Simulation summary

SnHfPb<sub>2</sub>O<sub>6</sub> [Amm2, orthorhombic] by HSE03 -> calculated band-gap energy 3.26 eV
sodium peroxide (NaO) [P4/mmm, tetragonal] by PBE -> calculated band-gap energy 0.00 eV
Al4TeSeS2 [P3m1] by GW (G0W0 from PBE) -> calculated band-gap energy 1.42 eV
rubidium hexafluoroantimonate (RbSbF<sub>6</sub>) [R-3, rhombohedral], constrained to the RbAsF<sub>6</sub> lattice by r²SCAN -> calculated band-gap energy 6.31 eV
tetragonal barium peroxide, biaxially strained by +2% in the (110) plane, cell otherwise fixed by PBEsol -> calculated band-gap energy 2.14 eV
TaNb5 [P2/m] by PW91 -> calculated band-gap energy 0.00 eV
ZrO2 [P42/nmc] by GW (G0W0 from LDA) -> calculated band-gap energy 5.73 eV [experiment: band gap = 5.8 eV (tetragonal)]
Al<sub>4</sub>GaSb<sub>5</sub> [Imm2, orthorhombic], biaxially strained by -0.75% in the (100) plane by HSE06@PBE -> calculated band-gap energy 1.44 eV [experiment: Al0.8Ga0.2Sb (alloy, F-43m): band gap = 1.49 eV (300 K, cast ingot, p-type 8.6e17 to 2.8e18 cm-3, optical)]
P4S5 [P21/m], +3.6% shear strain between [100] and [010] by PBE0@PBE -> calculated band-gap energy 3.85 eV
monoclinic rubidium tantalate, +2.4% [010] uniaxial strain by PBEsol -> calculated band-gap energy 3.46 eV
NiPtPdMn [Pmmm, orthorhombic], pressure: 16 GPa by PBE -> calculated band-gap energy 0.00 eV
Sc<sub>2</sub>BiF<sub>9</sub> [Cmmm, orthorhombic] by r²SCAN -> calculated band-gap energy 4.99 eV
jacobsite (Mn ferrite) by SCAN -> calculated band-gap energy 0.00 eV [experiment: MnFe2O4 (Fd-3m): optical gap = 1.5 eV (nanostructure, 6 nm, diffuse reflectance)]
RuGe [Pm-3m] by RPBE -> calculated band-gap energy 0.00 eV [experiment: RuGe (B20 cubic, P213): band gap = 0.15 eV (ceramic, electrical resistivity)]
Sn<sub>3</sub>S<sub>5</sub>Se [P3m1, trigonal], +1.5% [0001] uniaxial strain by HSE06@PBE -> calculated band-gap energy 1.43 eV
A15 Nb3Ge [Pm-3n] by r2SCAN+rVV10 -> calculated band-gap energy 0.00 eV [experiment: band gap = 0 eV (A15, a metal, no gap)]
MoWSeTe<sub>3</sub> [Pm, monoclinic], biaxially strained by +1% in the (001) plane by PBE+D3(BJ) -> calculated band-gap energy 0.00 eV
Cu<sub>2</sub>SrB<sub>2</sub>O<sub>6</sub> [I4/mcm, tetragonal] by WC (remark: not the ground state) -> calculated band-gap energy 0.00 eV
15R-zinc(II) sulfide [R3m, rhombohedral] by B3LYP -> calculated band-gap energy 3.78 eV [experiment: ZnS (sphalerite, F-43m): band gap = 3.6 eV]
LuSc<sub>2</sub>LaO<sub>6</sub> [R32, rhombohedral] by HSE06 -> calculated band-gap energy 5.40 eV
InF<sub>2</sub>, freestanding sheet by PBE+U -> calculated band-gap energy 0.00 eV
gamma-cuprous chloride, -2% [001] uniaxial strain by RPBE -> calculated band-gap energy 0.53 eV [experiment: unstrained CuCl (F-43m): band gap = 3.4 eV (direct)]
Al<sub>6</sub>P<sub>3</sub>AsSb<sub>2</sub> [Pm, monoclinic] by PBE -> calculated band-gap energy 0.69 eV
HfSn2SSe5, sheet, -0.5% uniaxial strain along a shortest lattice vector by HSE06@PBE -> calculated band-gap energy 0.95 eV